Relaxed structures from a DFT study of Zr on Ce's site in CeO2 (Fm-3m)

They can include metastable forms and reference structures, such as a clean host or a free molecule. Learned potentials proposed many of the starting structures, and made any amorphous part.

A periodic cell (Ce19O40Zr), relaxed in r2SCAN:
60
Lattice="-2.7188 5.4377 8.1565 8.1565 5.4377 2.7188 -8.1565 5.4377 -2.7188" pbc="T T T"
O -4.091 4.077 -1.36
O -6.848 6.742 -1.418
O -4.093 6.801 -1.36
Zr 0.008 0.005 0.003
Ce -2.702 2.699 0.004
Ce -5.445 5.436 -0.019
Ce 0.001 5.438 0.001
Ce -2.701 8.178 0.003
O -6.793 6.797 1.336
O -1.304 9.572 1.309
O 1.312 9.563 1.31
O -4.072 4.076 1.367
O -1.355 4.071 1.366
O 1.366 4.066 1.356
O -4.072 6.799 1.368
O -1.353 6.81 1.366
O 1.365 6.807 1.358
O -4.057 9.517 1.364
Ce 0.002 2.7 2.704
Ce -2.723 5.439 2.722
Ce 2.722 5.438 2.725
Ce -5.437 8.157 2.719
Ce 0.004 8.179 2.703
Ce -2.698 10.877 2.71
O 6.853 6.751 4.033
O -1.36 4.076 4.095
O 1.367 4.077 4.075
O -4.08 6.798 4.1
O -1.36 6.8 4.093
O 1.368 6.801 4.074
O 4.1 6.796 4.082
O -6.816 9.517 4.075
O -4.085 9.515 4.083
O -1.358 9.515 4.063
O 1.364 9.518 4.06
O -9.569 9.569 4.13
O -4.086 12.239 4.085
O -1.357 12.237 4.065
Ce -0.02 5.438 5.447
Ce 2.72 8.158 5.438
Ce -5.439 10.876 5.434
Ce 0.006 10.877 5.436
Ce -2.721 8.136 5.455
Ce -2.723 13.616 5.456
O -1.41 6.752 6.844
O 1.339 6.797 6.795
O -4.082 9.504 6.801
O -1.362 9.508 6.792
O 1.356 9.514 6.791
O 4.076 9.519 6.817
O -4.083 12.242 6.803
O -1.363 12.247 6.793
O 1.355 12.239 6.789
O -4.027 6.744 6.855
Ce -0.015 8.139 8.154
Ce 2.73 10.876 8.179
Ce -0.015 13.615 8.154
O 1.374 9.516 9.519
O 1.375 12.238 9.518
O 4.124 9.56 9.564

A periodic cell (Ce19O40Zr, charge +2), relaxed in r2SCAN with forces of up to 0.27 eV/Å left:
60
Lattice="-2.7188 5.4377 8.1565 8.1565 5.4377 2.7188 -8.1565 5.4377 -2.7188" pbc="T T T"
O -4.096 4.085 -1.354
O -4.117 6.834 -1.336
Ce -2.686 2.665 -0.006
Ce -5.391 5.368 -0.008
Ce 0.016 5.441 0.012
Ce -2.74 8.115 0.032
Zr -0.204 10.647 0.015
O 1.302 1.299 0.646
O -6.799 6.791 1.088
O -1.372 9.483 1.311
O 1.243 9.584 1.348
O -1.355 4.039 1.359
O -4.061 4.064 1.356
O 1.393 4.069 1.374
O -4.08 6.754 1.382
O 1.37 6.82 1.356
O -4.092 9.494 1.369
O -1.347 6.766 1.461
Ce -0.05 2.753 2.701
Ce 2.726 5.454 2.725
Ce -5.439 8.161 2.692
Ce 0.016 8.156 2.749
Ce -2.714 10.88 2.721
Ce -2.718 5.44 2.758
O -1.365 9.533 4.048
O -1.332 4.083 4.069
O 1.34 4.077 4.104
O 6.88 6.67 4.057
O -4.074 6.845 4.089
O 1.379 6.778 4.071
O 4.118 6.787 4.071
O -6.818 9.546 4.09
O -4.088 9.531 4.098
O 1.383 9.5 4.077
O -9.611 9.578 4.119
O -4.086 12.25 4.097
O -1.365 12.268 4.077
O -1.351 6.814 4.329
Ce 2.746 8.155 5.433
Ce -5.446 10.9 5.443
Ce 0.002 10.908 5.389
Ce 0.036 5.403 5.462
Ce -2.763 8.21 5.455
Ce -2.72 13.603 5.459
O 1.344 12.282 6.693
O -4.015 6.699 6.835
O 1.349 6.851 6.784
O -4.081 9.49 6.804
O -1.322 9.536 6.76
O 4.109 9.543 6.818
O 1.418 9.595 6.776
O -4.092 12.209 6.842
O -1.366 12.254 6.799
O -1.41 6.77 7.305
Ce 0.153 8.331 8.136
Ce -0.039 13.625 8.145
Ce 2.755 10.935 8.154
O 1.409 9.574 9.525
O 1.377 12.272 9.475
O 4.079 9.498 9.572

A periodic cell (Ce19O40Zr, charge +4), relaxed in r2SCAN with forces of up to 0.24 eV/Å left:
60
Lattice="-2.7188 5.4377 8.1565 8.1565 5.4377 2.7188 -8.1565 5.4377 -2.7188" pbc="T T T"
O -4.098 4.092 -1.347
O -4.217 6.834 -1.345
Ce -2.664 2.692 -0.008
Ce 0.005 5.448 0.008
Ce -2.761 8.096 0.038
Zr -0.236 10.538 0.011
Ce -5.375 5.339 0.055
O 1.26 1.3 0.661
O -6.808 6.784 1.112
O -1.391 9.451 1.318
O 1.252 9.624 1.328
O -4.053 4.041 1.375
O -1.346 4.03 1.353
O 1.392 4.051 1.365
O -4.072 6.742 1.389
O 1.395 6.831 1.352
O -4.096 9.492 1.356
O -1.334 6.753 1.468
Ce -0.051 2.779 2.748
Ce 2.75 5.464 2.719
Ce -5.442 8.165 2.683
Ce -2.73 10.874 2.723
Ce -2.711 5.435 2.76
Ce 0.02 8.145 2.754
O 6.986 6.67 4.022
O -1.368 9.55 4.035
O -1.334 4.086 4.079
O 1.349 4.078 4.089
O 1.406 6.774 4.066
O 4.162 6.78 4.069
O -4.081 6.862 4.09
O 1.372 9.489 4.088
O -9.614 9.621 4.125
O -6.825 9.551 4.091
O -4.095 9.565 4.07
O -4.127 12.264 4.096
O -1.395 12.27 4.056
O -1.336 6.827 4.324
Ce 0.061 5.386 5.402
Ce 2.747 8.158 5.429
Ce -2.773 8.259 5.386
Ce -5.478 10.897 5.446
Ce -0.006 10.921 5.384
Ce -2.742 13.591 5.448
O 1.339 12.286 6.693
O -3.876 6.693 6.847
O 1.252 6.852 6.784
O -4.086 9.479 6.79
O -1.326 9.495 6.762
O 1.437 9.62 6.779
O 4.114 9.553 6.824
O -4.139 12.193 6.845
O -1.385 12.258 6.785
O -1.458 6.727 7.459
Ce 0.183 8.408 8.141
Ce 2.775 10.941 8.134
Ce -0.018 13.62 8.141
O 1.42 9.595 9.518
O 1.448 12.281 9.466
O 4.06 9.466 9.57

A periodic cell (Ce19O40Zr, charge +1, atomic moments summing to 0.9 μB), relaxed in r2SCAN with forces of up to 0.31 eV/Å left:
60
Lattice="-2.7188 5.4377 8.1565 8.1565 5.4377 2.7188 -8.1565 5.4377 -2.7188" pbc="T T T"
O -4.093 6.802 -1.351
O -4.087 4.072 -1.35
O -6.742 6.866 -1.314
Ce -2.683 2.705 -0.007
Ce -5.411 5.409 0.019
Ce 0.004 5.451 0.01
Ce -2.725 8.152 0.021
O -6.786 6.806 1.342
O -1.335 9.529 1.301
O 1.285 9.674 1.286
O -4.056 4.072 1.378
O -1.354 4.058 1.373
O 1.372 4.108 1.36
O -4.072 6.796 1.375
O -1.355 6.793 1.395
O 1.362 6.866 1.358
O -4.065 9.522 1.368
Ce -0.007 2.756 2.746
Ce -2.718 5.439 2.741
Ce 2.736 5.46 2.729
Ce -5.431 8.169 2.722
Ce 0.003 8.187 2.718
Ce -2.683 10.86 2.718
O 6.987 6.71 3.994
O -1.363 12.245 4.049
O -1.356 4.092 4.102
O 1.369 4.096 4.088
O -4.077 6.805 4.092
O 1.393 6.805 4.079
O 4.167 6.801 4.084
O -9.578 9.537 4.099
O -6.815 9.531 4.085
O -4.074 9.517 4.094
O -1.355 9.519 4.062
O 1.372 9.513 4.058
O -4.086 12.226 4.081
O -1.344 6.812 4.159
Ce 2.737 8.157 5.441
Ce -5.435 10.88 5.437
Ce 0.005 10.887 5.428
Ce -2.718 13.588 5.434
Ce -0.002 5.441 5.465
Ce -2.73 8.146 5.468
O -4.059 6.731 6.819
O 1.334 6.813 6.796
O -4.077 9.504 6.809
O -1.354 9.504 6.787
O 1.366 9.538 6.775
O 4.082 9.514 6.82
O -4.084 12.238 6.811
O -1.361 12.235 6.787
O 1.352 12.254 6.791
O -1.449 6.72 6.974
Ce 0.027 8.193 8.135
Ce 2.71 10.893 8.152
Ce -0.015 13.627 8.152
O 1.38 9.525 9.519
O 1.366 12.247 9.515
O 4.117 9.55 9.562
Zr 5.322 10.746 10.756

A periodic cell (Ce19O40Zr, charge +3, atomic moments summing to 0.9 μB), relaxed in r2SCAN with forces of up to 0.36 eV/Å left:
60
Lattice="-2.7188 5.4377 8.1565 8.1565 5.4377 2.7188 -8.1565 5.4377 -2.7188" pbc="T T T"
O -4.095 4.088 -1.355
O -4.183 6.836 -1.335
Ce -2.675 2.676 -0.009
Ce -5.371 5.338 0.042
Ce 0.009 5.443 0.012
Ce -2.758 8.099 0.033
Zr -0.253 10.574 0.022
O 1.278 1.283 0.578
O -6.804 6.785 1.097
O -1.396 9.451 1.317
O 1.243 9.623 1.35
O -4.054 4.047 1.372
O -1.349 4.036 1.356
O 1.395 4.044 1.365
O -4.073 6.749 1.387
O 1.383 6.827 1.356
O -4.099 9.49 1.364
O -1.34 6.755 1.471
Ce -0.063 2.771 2.746
Ce 2.741 5.461 2.722
Ce -5.443 8.165 2.69
Ce -2.717 10.885 2.72
Ce -2.716 5.435 2.762
Ce 0.023 8.151 2.753
O -1.366 9.546 4.036
O -1.336 4.091 4.079
O 1.35 4.077 4.096
O 6.946 6.664 4.053
O 1.402 6.774 4.062
O 4.15 6.781 4.069
O -4.077 6.855 4.084
O 1.378 9.488 4.089
O -9.616 9.603 4.128
O -6.823 9.551 4.088
O -4.095 9.552 4.082
O -4.114 12.258 4.096
O -1.383 12.27 4.082
O -1.338 6.823 4.33
Ce 0.06 5.387 5.416
Ce -2.78 8.244 5.399
Ce 2.75 8.157 5.433
Ce -5.466 10.898 5.443
Ce 0.001 10.917 5.386
Ce -2.733 13.601 5.458
O 1.339 12.293 6.687
O -3.952 6.693 6.833
O 1.3 6.86 6.782
O -4.081 9.488 6.798
O -1.321 9.508 6.757
O 4.117 9.55 6.825
O 1.432 9.618 6.779
O -4.125 12.195 6.847
O -1.38 12.252 6.798
O -1.411 6.757 7.383
Ce 0.193 8.388 8.139
Ce 2.774 10.949 8.148
Ce -0.027 13.624 8.145
O 1.415 9.594 9.523
O 1.413 12.28 9.47
O 4.06 9.469 9.571

A periodic cell (Ce19O40Zr, charge +4), relaxed in r2SCAN with forces of up to 0.27 eV/Å left:
60
Lattice="-2.7188 5.4377 8.1565 8.1565 5.4377 2.7188 -8.1565 5.4377 -2.7188" pbc="T T T"
O -4.094 4.069 -1.36
O -7.334 6.772 -1.415
O -4.319 6.807 -1.352
Ce -2.764 2.764 -0.069
Ce -5.417 5.365 0.036
Ce -2.766 8.122 -0.009
O -0.511 1.232 1.207
O -6.8 6.83 1.241
O -1.351 9.609 1.232
O 1.294 9.591 1.231
O -4.102 4.059 1.328
O 1.36 6.803 1.31
O -4.101 9.467 1.348
O -1.377 4.024 1.37
O 1.385 4.062 1.361
O -4.073 6.76 1.392
O -1.361 6.811 1.366
Ce -2.737 5.443 2.729
Ce 2.762 5.459 2.688
Ce -5.442 8.13 2.727
Ce 0.01 8.159 2.68
Ce -2.787 10.754 2.763
Ce 0.004 2.956 2.875
O -1.387 12.253 3.897
O 1.459 6.83 4.036
O 4.314 6.763 4.047
O -9.554 9.42 4.028
O -1.381 9.505 4.042
O 1.336 9.53 4.024
O -1.378 4.142 4.114
O 1.363 4.163 4.132
O -1.319 6.824 4.132
O -4.103 9.447 4.079
O -6.821 9.528 4.093
O -4.118 12.158 4.066
O -4.076 6.75 4.162
Ce 2.744 8.141 5.41
Ce -5.483 10.856 5.427
Ce -0.015 10.87 5.368
Ce -2.762 13.511 5.365
Ce 0.007 5.486 5.476
Ce -2.713 8.102 5.477
O -1.414 12.158 6.701
O 1.337 12.237 6.728
O 1.337 6.837 6.777
O -4.082 9.447 6.784
O -1.36 9.448 6.772
O 1.357 9.541 6.758
O 4.064 9.466 6.755
O -4.188 12.174 6.797
O -4.039 6.652 7.021
O -1.419 6.656 6.958
Zr -2.736 15.932 7.882
Ce 0.043 8.227 8.08
Ce 2.699 10.848 8.12
Ce -2.736 10.865 8.132
Ce -0.019 13.568 8.113
O 4.119 9.419 9.448
O 1.393 9.523 9.482
O 1.371 12.246 9.455

A periodic cell (Ce38O78Zr), relaxed in r2SCAN:
117
Lattice="-8.1565 5.4377 8.1565 -8.1565 -8.1565 5.4377 8.1565 5.4377 8.1565" pbc="T T T"
Zr 0.003 0.003 0.004
O -1.305 -1.304 1.305
Ce -2.697 -0.002 2.698
O -4.083 -4.083 4.078
O -4.075 -1.364 4.075
O -1.359 -1.36 4.06
O -4.074 1.358 4.073
O -1.36 1.358 4.06
O 1.359 1.359 4.057
Ce -5.459 -5.46 5.44
Ce -2.723 -2.723 5.435
Ce -5.433 0.001 5.433
Ce -0.002 -0.002 5.434
Ce -2.723 2.718 5.433
Ce 2.723 2.719 5.434
O -6.855 -6.855 6.742
O -6.798 -4.098 6.798
O -4.082 -4.081 6.802
O -6.798 -1.36 6.798
O -4.078 -1.36 6.797
O -1.359 -1.36 6.798
O -6.797 1.377 6.797
O -4.083 1.363 6.793
O -1.359 1.359 6.79
O 1.359 1.359 6.789
O -4.098 4.079 6.796
O -1.368 4.079 6.798
O 1.364 4.078 6.797
O 4.097 4.081 6.797
O -6.853 4.135 6.854
Ce -8.159 -5.458 8.139
Ce -5.434 -2.721 8.161
Ce -8.157 0.002 8.154
Ce -2.723 0.005 8.158
Ce -5.46 2.742 8.155
Ce -0.001 2.716 8.159
Ce -2.725 5.437 8.158
Ce 2.724 5.438 8.155
O -9.519 -4.078 9.515
O -6.795 -4.078 9.515
O -4.074 -4.078 9.52
O -9.517 -1.351 9.516
O -6.797 -1.352 9.516
O -4.075 -1.355 9.52
O -1.359 -1.359 9.533
O -9.515 1.38 9.514
O -6.798 1.379 9.517
O -4.082 1.363 9.516
O -1.363 1.358 9.517
O 1.362 1.358 9.515
O -6.85 4.13 9.465
O -4.099 4.079 9.515
O -1.364 4.078 9.515
O 1.366 4.079 9.516
O 4.098 4.078 9.513
Ce -8.157 -2.722 10.872
Ce -2.696 -2.717 10.898
Ce -10.88 0.005 10.876
Ce -5.432 0.002 10.877
Ce 0.001 -0.022 10.894
Ce -8.157 2.74 10.857
Ce -2.724 2.715 10.874
Ce 2.724 2.715 10.874
Ce -5.46 5.435 10.855
Ce -0.001 5.44 10.878
O -12.255 -1.359 12.237
O -9.523 -1.361 12.235
O -6.793 -1.36 12.236
O -4.057 -1.36 12.236
O -1.358 1.338 12.234
O 1.359 1.34 12.237
O -9.519 1.36 12.235
O -6.794 1.36 12.234
O -4.074 1.356 12.235
O -6.798 4.077 12.219
O -4.082 4.073 12.23
O -1.359 4.07 12.235
O 1.36 4.07 12.234
O -4.083 6.796 12.231
O -1.362 6.797 12.236
O 1.362 6.796 12.236
O -1.303 -1.415 12.291
Ce -8.157 0.003 13.591
Ce -2.698 -0.023 13.595
Ce -5.434 2.714 13.593
Ce 0 2.716 13.597
Ce -2.723 5.438 13.589
Ce 0.001 8.178 13.614
O -1.307 -1.41 14.903
O -4.075 6.8 14.948
O -12.257 -1.362 14.954
O -9.523 -1.36 14.953
O -6.79 -1.36 14.953
O -4.059 -1.361 14.955
O -1.36 1.343 14.955
O -9.516 1.36 14.961
O -6.798 1.359 14.962
O -4.074 1.355 14.958
O -6.798 4.079 14.952
O -4.079 4.078 14.954
O -1.359 4.077 14.953
O -1.359 6.813 14.953
O -1.308 9.565 15.002
Ce -10.881 -0.002 16.316
Ce -5.434 0 16.318
Ce -8.155 2.721 16.317
Ce -2.724 2.717 16.318
Ce -5.434 5.442 16.315
Ce -2.697 8.179 16.309
O -9.517 1.359 17.69
O -6.797 1.36 17.693
O -4.083 1.36 17.678
O -6.797 4.079 17.691
O -4.082 4.082 17.677
O -4.074 6.801 17.672
Ce -5.461 2.72 19.053
O -6.849 4.027 20.443

A periodic cell (Ce38O78Zr, charge +2), relaxed in r2SCAN with forces of up to 0.21 eV/Å left:
117
Lattice="-8.1565 5.4377 8.1565 -8.1565 -8.1565 5.4377 8.1565 5.4377 8.1565" pbc="T T T"
O -1.397 -1.398 1.302
Ce -2.708 0.009 2.731
O 1.365 1.368 3.808
O -4.009 -4.011 4.055
O -4.056 -1.329 4.081
O -1.326 -1.33 4.059
O -4.072 1.367 4.085
O -1.363 1.391 4.117
Ce -5.272 -5.275 5.394
Ce -5.427 0.009 5.443
Ce 0.006 0.005 5.439
Ce 2.723 2.727 5.416
Ce -2.666 -2.67 5.452
Ce -2.729 2.717 5.463
O -6.899 -6.916 5.577
O 1.354 1.361 6.686
O -9.355 -6.922 6.827
O -6.756 -4.18 6.822
O -4.015 -4.016 6.793
O -6.79 -1.393 6.802
O -4.069 -1.326 6.808
O -1.339 -1.341 6.795
O -6.797 1.373 6.807
O -4.091 1.393 6.816
O -1.361 1.364 6.816
O -4.126 4.096 6.815
O -1.387 4.096 6.808
O 1.349 4.079 6.809
O 4.053 4.066 6.78
O -6.921 4.139 6.886
Ce -0.011 2.734 8.147
Ce -8.228 -5.376 8.2
Ce -5.433 -2.704 8.172
Ce -8.153 -0.001 8.164
Ce -2.733 0.017 8.163
Ce -5.481 2.755 8.169
Ce 2.721 5.434 8.154
O -9.52 -4.068 9.517
O -6.814 -4.055 9.541
O -4.082 -4.089 9.505
O -9.507 -1.358 9.521
O -4.079 -1.363 9.526
O -6.789 -1.323 9.522
O -1.363 -1.337 9.54
O -9.515 1.345 9.529
O -6.799 1.431 9.527
O -4.088 1.37 9.527
O -1.369 1.373 9.532
O 1.335 1.362 9.467
O -4.108 4.079 9.528
O -1.378 4.091 9.518
O 1.345 4.085 9.52
O 4.061 4.072 9.513
O -6.92 4.24 9.564
Ce -8.148 -2.699 10.896
Ce -2.72 -2.718 10.884
Ce -10.835 0.001 10.865
Ce -5.42 0.013 10.89
Ce -0.039 0.036 10.864
Ce -8.139 2.727 10.896
Ce -2.712 2.703 10.883
Ce 2.717 2.756 10.854
Ce -5.376 5.363 10.925
Ce 0.001 5.437 10.884
O -6.769 -1.356 12.243
O -4.035 -1.365 12.241
O -12.184 -1.325 12.236
O -9.487 -1.347 12.25
O -1.339 1.307 12.242
O -6.77 1.362 12.248
O 1.394 1.4 12.211
O -1.34 4.046 12.245
O -4.058 4.058 12.234
O 1.371 4.092 12.242
O -1.352 6.792 12.242
O 1.362 6.8 12.242
O -1.282 -1.487 12.311
O -4.046 1.34 12.257
O -9.476 1.381 12.253
O -6.757 4.074 12.301
O -4.066 6.769 12.267
Ce -10.878 -2.699 13.606
Ce -8.141 0.013 13.61
Ce -2.679 -0.048 13.6
Ce -5.419 2.692 13.63
Ce 0.023 2.713 13.596
Ce -2.701 5.423 13.61
Ce 0.005 8.146 13.604
O -6.784 -1.358 14.962
O -4.016 -1.369 14.96
O -12.335 -1.321 14.99
O -9.549 -1.349 14.962
O -4.06 1.339 14.969
O -1.353 1.327 14.959
O -9.483 1.373 14.983
O -6.781 1.362 14.984
O -6.797 4.079 15.032
O -4.073 4.069 14.96
O -1.344 4.053 14.96
O -4.094 6.782 14.967
O -1.364 6.769 14.962
O -1.4 9.472 14.982
Ce -10.866 0.002 16.331
Ce -5.427 -0.007 16.327
Ce -8.149 2.72 16.347
Ce -2.728 2.724 16.32
Ce -5.443 5.428 16.328
Ce -2.772 8.102 16.309
Zr -0.261 10.613 16.315
O -9.511 1.362 17.699
O -6.777 1.357 17.712
O -4.075 1.359 17.695
O -4.078 4.06 17.674
O -4.095 6.777 17.677
O -6.792 4.084 17.809
Ce -5.399 2.68 19.033
O -6.736 4.133 20.444

A periodic cell (Ce38O78Zr, charge +4), relaxed in r2SCAN:
117
Lattice="-8.1565 5.4377 8.1565 -8.1565 -8.1565 5.4377 8.1565 5.4377 8.1565" pbc="T T T"
O -1.4 -1.411 1.316
Ce -2.718 -0.002 2.73
O 1.375 1.368 3.836
O -3.994 -4.003 4.071
O -4.045 -1.323 4.066
O -1.319 -1.329 4.06
O -4.068 1.362 4.075
O -1.358 1.391 4.07
O -6.887 -6.863 4.743
Ce -5.232 -5.224 5.435
Ce -2.644 -2.659 5.447
Ce -5.424 0.008 5.433
Ce 0.018 0.009 5.427
Ce -2.714 2.71 5.449
Ce 2.729 2.729 5.413
O -6.877 -6.867 6.112
O 1.364 1.359 6.69
O -9.355 -6.917 6.752
O -6.75 -4.128 6.804
O -3.995 -4.006 6.809
O -6.787 -1.368 6.793
O -4.064 -1.321 6.795
O -1.326 -1.342 6.79
O -6.794 1.401 6.8
O -4.086 1.391 6.804
O -1.355 1.364 6.784
O -4.111 4.094 6.801
O -1.379 4.099 6.797
O 1.358 4.08 6.79
O 4.065 4.065 6.774
O -6.9 4.19 6.847
Ce -2.732 0.02 8.142
Ce -0.004 2.742 8.122
Ce 2.727 5.428 8.143
Ce -8.209 -5.364 8.202
Ce -5.429 -2.681 8.177
Ce -8.153 0 8.158
Ce -5.463 2.741 8.161
O -9.508 -4.069 9.507
O -6.805 -4.055 9.524
O -4.066 -4.08 9.51
O -9.505 -1.357 9.514
O -4.076 -1.361 9.517
O -6.787 -1.325 9.516
O -1.37 -1.336 9.52
O -9.523 1.336 9.526
O -6.797 1.419 9.527
O -4.088 1.377 9.514
O -1.366 1.373 9.513
O 1.331 1.361 9.451
O -4.114 4.091 9.523
O -1.384 4.092 9.504
O 1.35 4.08 9.505
O 4.058 4.06 9.509
O -6.913 4.205 9.498
Ce -0.056 0.064 10.814
Ce 2.718 2.742 10.844
Ce -8.149 -2.697 10.887
Ce -2.719 -2.727 10.865
Ce -10.847 -0.003 10.852
Ce -5.419 0.016 10.885
Ce -8.138 2.705 10.894
Ce -2.715 2.715 10.873
Ce -5.368 5.371 10.933
Ce 0.006 5.429 10.868
O -6.775 -1.356 12.237
O -4.003 -1.366 12.23
O -12.312 -1.318 12.222
O -9.54 -1.345 12.242
O -4.044 1.344 12.245
O -1.337 1.319 12.223
O 1.409 1.292 12.192
O -9.466 1.381 12.242
O -6.768 1.358 12.246
O 1.379 4.043 12.228
O -4.056 4.066 12.229
O -1.334 4.054 12.234
O -4.053 6.775 12.249
O -1.339 6.801 12.24
O 1.368 6.779 12.236
O -1.204 -1.477 12.274
O -6.753 4.073 12.275
Ce -10.879 -2.705 13.599
Ce -8.138 0.009 13.607
Ce -2.682 -0.029 13.589
Ce -5.414 2.69 13.625
Ce 0.025 2.717 13.586
Ce -2.696 5.422 13.606
Ce 0.01 8.135 13.59
O -4.005 -1.375 14.949
O -1.335 1.318 14.947
O -1.337 4.046 14.945
O -9.543 -1.355 14.958
O -6.776 -1.366 14.951
O -12.315 -1.319 14.973
O -4.048 1.335 14.952
O -9.472 1.373 14.983
O -6.775 1.358 14.972
O -6.789 4.076 15.047
O -4.066 4.07 14.951
O -4.094 6.778 14.961
O -1.36 6.767 14.953
O -1.394 9.469 15.001
Ce -10.846 0.002 16.337
Ce -5.422 -0.02 16.302
Ce -8.145 2.711 16.338
Ce -2.714 2.726 16.299
Ce -5.435 5.429 16.317
Ce -2.773 8.094 16.304
Zr -0.261 10.573 16.322
O -6.766 1.339 17.684
O -9.501 1.364 17.702
O -4.068 1.353 17.681
O -4.067 4.047 17.655
O -4.101 6.767 17.675
O -6.793 4.074 17.909
Ce -5.372 2.647 18.988

A periodic cell (Ce38O78Zr, charge +1, atomic moments summing to 0.9 μB), relaxed in r2SCAN:
117
Lattice="-8.1565 5.4377 8.1565 -8.1565 -8.1565 5.4377 8.1565 5.4377 8.1565" pbc="T T T"
O -1.349 -1.347 1.287
Ce -2.692 -0.013 2.703
O -4.074 -4.076 4.077
O -4.063 -1.358 4.068
O -1.349 -1.351 4.05
O -4.071 1.356 4.07
O -1.364 1.368 4.051
O 1.364 1.367 4.078
Ce -5.428 -5.425 5.424
Ce -2.716 -2.719 5.436
Ce -5.428 -0.002 5.43
Ce 0.004 0.003 5.444
Ce -2.727 2.719 5.438
Ce 2.721 2.722 5.44
O -9.32 -6.885 6.706
O -6.793 -4.07 6.798
O -4.074 -4.073 6.795
O -6.8 -1.354 6.794
O -4.076 -1.354 6.792
O -1.355 -1.356 6.786
O -6.795 1.364 6.792
O -4.084 1.373 6.795
O -1.36 1.36 6.785
O 1.356 1.358 6.795
O -6.868 4.089 6.809
O -4.108 4.086 6.804
O -1.373 4.084 6.805
O 1.363 4.08 6.801
O 4.093 4.076 6.792
O -6.744 -6.732 6.859
Ce -5.458 2.742 8.147
Ce -8.168 -5.416 8.174
Ce -5.439 -2.707 8.156
Ce -8.159 0.005 8.151
Ce -2.724 0.008 8.154
Ce -0.001 2.715 8.159
Ce -2.718 5.44 8.161
O -6.885 4.239 9.432
O -9.523 -4.071 9.524
O -6.801 -4.06 9.521
O -4.082 -4.076 9.51
O -9.518 -1.351 9.516
O -4.082 -1.352 9.513
O -1.364 -1.361 9.514
O -6.801 -1.324 9.515
O -9.519 1.366 9.514
O -6.802 1.432 9.515
O -4.085 1.365 9.512
O -1.362 1.353 9.522
O 1.353 1.352 9.515
O -4.109 4.074 9.523
O -1.373 4.076 9.517
O 1.358 4.076 9.514
O 4.082 4.073 9.511
Ce -8.157 -2.71 10.88
Ce -2.729 -2.713 10.863
Ce -10.874 0 10.872
Ce -5.435 0.014 10.877
Ce -0.011 -0.02 10.896
Ce -8.166 2.742 10.857
Ce -2.721 2.708 10.872
Ce 2.719 2.718 10.869
Ce -5.432 5.421 10.888
Ce 0.005 5.432 10.872
O -12.264 -1.354 12.232
O -9.527 -1.355 12.236
O -6.798 -1.356 12.233
O -4.074 -1.358 12.23
O -1.349 -1.436 12.245
O -1.352 1.324 12.238
O 1.364 1.327 12.227
O -9.509 1.371 12.231
O -6.793 1.363 12.231
O -4.066 1.353 12.239
O -6.791 4.074 12.219
O -4.076 4.071 12.236
O -1.354 4.058 12.235
O 1.364 4.061 12.233
O -4.074 6.794 12.241
O -1.354 6.784 12.228
O 1.366 6.787 12.228
Ce -5.431 -2.721 13.588
Ce -8.151 0.006 13.593
Ce -2.691 -0.018 13.582
Ce -5.432 2.705 13.602
Ce 0.003 2.721 13.599
Ce -2.718 5.432 13.594
Ce 0.009 8.14 13.58
O -9.509 -1.362 14.949
O -6.762 -1.363 14.948
O -3.99 -1.365 14.949
O -1.364 6.805 14.948
O -12.24 -1.356 14.961
O -4.075 1.349 14.955
O -1.367 1.331 14.961
O -9.511 1.361 14.959
O -6.795 1.358 14.959
O -6.799 4.075 14.973
O -4.08 4.074 14.957
O -1.358 4.071 14.953
O -4.083 6.791 14.958
O -1.316 9.552 14.992
Zr -0.11 10.752 16.195
Ce -10.873 0 16.314
Ce -5.424 -0.003 16.314
Ce -8.16 2.714 16.317
Ce -2.73 2.722 16.319
Ce -5.44 5.437 16.322
Ce -2.727 8.145 16.315
O -9.518 1.352 17.686
O -6.795 1.351 17.676
O -4.087 1.359 17.684
O -6.803 4.071 17.746
O -4.087 4.073 17.675
O -4.082 6.792 17.674
Ce -5.457 2.708 19.057
O -6.888 3.989 20.565
